At the DFT (PBEsol) level, Cd substituting for In in ScInO3 (P63/mmc) (1 in 6) shows a computed largest energy gap near the Fermi level of 2.307 eV and a computed ε(lowest unoccupied) − ε(highest occupied) of 0.000 eV. At the vdW-DF-cx level, Te substituting for P in GaAl2PAs2 (Cm) (1 in 6) shows a computed largest energy gap near the Fermi level of 1.359 eV and a computed ε(lowest unoccupied) − ε(highest occupied) of 0.000 eV. According to DFT (LDA), 2H-MoSe2 (P6_3/mmc) has a computed largest energy gap near the Fermi level of 0.673 eV and a computed ε(lowest unoccupied) − ε(highest occupied) of 0.673 eV. In the lab, it shows a band gap of 1.08 eV (2H, 300 K, photocurrent spectroscopy). At the PBEsol+D3 level, indium replacing zinc (next to 4 S) in ordered ZnS0.5Se0.5 (P-4m2) (1 in 16) shows a computed largest energy gap near the Fermi level of 1.216 eV and a computed ε(lowest unoccupied) − ε(highest occupied) of 0.000 eV.